α-germanium selenide, two-dimensional crystal, 2-layer stack by HSE06@PBE → calculated energy band gap 1.4 eV [observed: GeSe (Pnma): band gap 1.26 eV (nanostructure, 4 layers, diffuse reflectance)]
CoAuC2Se2 (Pc) by hybrid DFT (HSE06) → calculated energy band gap 0.0 eV
cubic perovskite strontium titanate by PBE0 → calculated energy band gap 4.1 eV [observed: band gap 3.2 eV (298 K)]
GePbCSn (No. 156) by DFT (PBEsol) → calculated energy band gap 0.0 eV